Calculated properties

Crystal, Symmetry, expt., Theory, V/N [A^3/atom]
orthorhombic rhodium germanide, Pnma, volume = 15.01 Å³/atom (diffraction), r2SCAN meta-GGA, 15.1